Benchmark for HoTe2O5Cl (P-1)

### Volume
| source | value | notes |
|---|---|---|
| r²SCAN+rVV10 | 16.18 Å³/atom | calculated |
| lab | 16.47 Å³/atom | diffraction |